Task: estimate the GGA-PBEsol result for w-BN (space group P63mc) (+2% biaxial strain in the (10-10) plane).
Answer: lattice constant c 4.289 Å, density 3.379 g/cm³, mean distance to the nearest neighbour 1.561 Å, shortest distance from B to its first shell of neighbours 1.561 Å, longest distance from B to its first shell of neighbours 1.608 Å and strain normal to the (10-10) plane -0.409 %
When unstrained BN (wurtzite (B4), P63mc) is measured, a = 2.55, c = 4.215 Å (X-ray powder diffraction). When unstrained BN (wurtzite, P63mc) is measured, the density is 3.48 g/cm³ (300 K).

Q: What does GGA-PBE give for AuCu3-type LaSn3 (at the lattice parameters of LaPb3)?
A: The calculated band gap is 0.00 eV.
Measurements on unstrained LaSn3 (Pm-3m) find a band gap of 0 eV (a metal, no gap).

Task: estimate the GGA-PBEsol result for WIrGe2 (space group Fm-3m).
Answer: resistivity at 300 K 24.7 μΩ cm

Q: What does GGA-PBEsol give for Ti (space group Fm-3m) (+0.8% biaxial strain in the (111) plane)?
A: The resistivity from phonons at 300 K (in the basal plane) is 36.88 μΩ cm, the resistivity from phonons at 300 K (along c) is 37.45 μΩ cm, the electron-phonon coupling constant λ is 1.177 and the electrons' mean free path at 300 K is 1.609 nm.
Experimentally, unstrained Ti (P63/mmc) has a resistivity of 45.35 μΩ cm (single crystal, in the basal plane, 273 K). Experimentally, unstrained Ti (hcp, P63/mmc) has an electron–phonon coupling constant of 0.38. Experimentally, unstrained Ti (hexagonal, P63/mmc) has a resistivity of 48 μΩ cm (single crystal, along c, 298 K).

Q: What does PET-OMat-S (machine-learned potential) give for antifluorite Li2Te?
A: The volume is 23.0 Å³/atom.
In experiments on it, the volume is 22.93 Å³/atom (diffraction).

Task: estimate the PET-OMAD-S (machine-learned potential) result for AlGa2P2As (space group I-4m2) (remark: without LO-TO splitting).
Answer: highest zone-center phonon 427 cm-1

Q: What does GGA-PBEsol give for TaNbC (space group P3m1)?
A: The elastic constant C33 is 483.8 GPa, the elastic constant C44 is 107.4 GPa, the Drude plasma energy (mean over directions) is 2.999 eV, the Drude plasma energy (in the basal plane) is 2.904 eV, the Drude plasma energy (along c) is 3.181 eV and the resistivity times mean free path, ρλ (mean over directions) is 26.95 10⁻¹⁶ Ω m².

Q: What does rVV10 give for YScGaN3 (space group P3m1)?
A: The hole mass (harmonic mean over directions) is 0.640 m_e.

Q: What does PBE+D3(BJ) give for BaAlSi (space group P-6m2)?
A: The density of states within about 0.2 eV of the Fermi level is 0.471 states/eV per atom, the mean Fermi velocity is 4.853 10⁵ m/s, the shear modulus (Hill average) is 41.22 GPa, the Young's modulus (Hill average) is 97.89 GPa, the elastic constant C11 is 124.2 GPa and the elastic constant C12 is 32.93 GPa.

Task: estimate the GW (G₀W₀@PBE) result for rock-salt LiF.
Answer: calculated band gap 13.72 eV
In experiments on it, the band gap is 13.6 eV (direct, at zone centre).

Q: What does GGA-PBEsol give for alpha-Zr (under 4 GPa pressure)?
A: The calculated band gap is 0.00 eV.
As measured, Zr (hexagonal, P63/mmc) at ambient pressure has a band gap of 0 eV (a metal, no gap).

Q: What does DFT-LDA give for GaAl3As4 (space group P-43m)?
A: The hole mass (harmonic mean over directions) is 0.198 m_e.

Q: What does GGA-PBEsol give for hcp Re (space group P63/mmc) (under biaxial strain of -1.5% in the (10-10) plane)?
A: The resistivity at 300 K is 13.0 μΩ cm.
Experimentally, unstrained Re (hcp, P63/mmc) has a resistivity of 19.3 μΩ cm (293 K).

Q: What does PET-MAD-S 1.6 (machine-learned potential) give for 2H-LiNbS2 (uniaxial [0001] strain of -0.5%)?
A: The energy relative to the unstrained cell is 0.150 meV/atom and the uniaxial stress, positive in tension is -0.631 GPa.

Q: What does GGA-PBEsol give for CsCl-type RuSi (space group Pm-3m) (uniaxial [110] strain of -0.75%)?
A: The density is 8.722 g/cm³, the mean distance to the nearest neighbour is 2.508 Å, the shortest distance from Si to its first shell of neighbours is 2.508 Å, the longest distance from Si to its first shell of neighbours is 2.529 Å and the mean transverse strain is 0.287 %.
Experimentally, unstrained RuSi (β, B2, Pm-3m) has a density of 8.5 g/cm³.

Q: What does GGA-PBEsol give for HfTaC2 (space group P4/mmm) (1/1 superlattice)?
A: The resistivity times mean free path, ρλ (mean over directions) is 9.769 10⁻¹⁶ Ω m², the resistivity times mean free path, ρλ (in the basal plane) is 10.19 10⁻¹⁶ Ω m², the resistivity times mean free path, ρλ (along c) is 9.018 10⁻¹⁶ Ω m², the Poisson's ratio (Hill average) is 0.208, the longitudinal speed of sound in a polycrystal is 6.496 km/s and the transverse speed of sound in a polycrystal is 3.945 km/s.